Simulation summary

AlTaO4 in C2/m, (100) surface, 5.8 Å film
functional: HSE06@PBE
electron affinity: 2.59 eV

monoclinic InSe in #12, two-dimensional (2D) nanosheet, 4-layer
functional: PBE0@PBE
electron affinity: 3.68 eV
experiment: InSe (layered, R3m): electron affinity 4.45 eV (few layers)

wurtzite AsGa, (10$\bar{1}$0) surface plane, 10.4 Å thick film
functional: PBE+D3(BJ)
electron affinity: 3.73 eV
experiment: AsGa (F-43m): electron affinity 4.07 eV (300 K)

CrI$_3$ in #151, two-dimensional (2D) nanosheet, thickness 1 layer
functional: DFT (LDA)
electron affinity: 4.77 eV

InGaAsSb in P3m1, (11-20) surface, 4.3 Å film
functional: DFT (LDA)
electron affinity: 4.06 eV

TiSnO4 in I-4m2, (100) surface, 5.8 Å film
functional: DFT-PBE
electron affinity: 4.25 eV

AlGaInN$_3$ in #4, (001) surface plane, 14.7 Å thick film
functional: DFT-r2SCAN
electron affinity: 4.30 eV

SSe$_5$Sn$_3$ in #8, two-dimensional (2D) nanosheet, 2-layer
functional: rev-vdW-DF2
remark: doubtful
electron affinity: 5.42 eV